When Al19ScLuB42 in #6 is calculated with DFT-r2SCAN, the atomic volume is 8.7 Å³/atom.
When RhNi3Te8 in #148 is calculated with DFT-r2SCAN, the volumetric mass density is 7.97 g/cm3, the decomposition energy (negative if stable) is 54 meV/atom, the E_coh is 3.36 eV/atom and the D(E_F) is 0.35 per eV per atom.
We ran DFT-r2SCAN on YB2C2 in #55 and found that its bulk elastic modulus is 188 GPa. Experimentally, YB2C2 (P4/mbm) has a bulk modulus of 116 GPa (polycrystal).
We ran DFT-r2SCAN on a neutral vacancy on the boron sublattice in Y6Nd6B5I49 in #5 (B-rich chemical potentials) and found that its defect formation enthalpy ΔH_f is 0.56 eV.